DFT (PBE) predicts that Cr3Si-type Nb3Si has a volume of 16.7 Å³/atom. Measurements on Nb3Si (Pm-3m) find a volume of 18.79 Å³/atom (diffraction).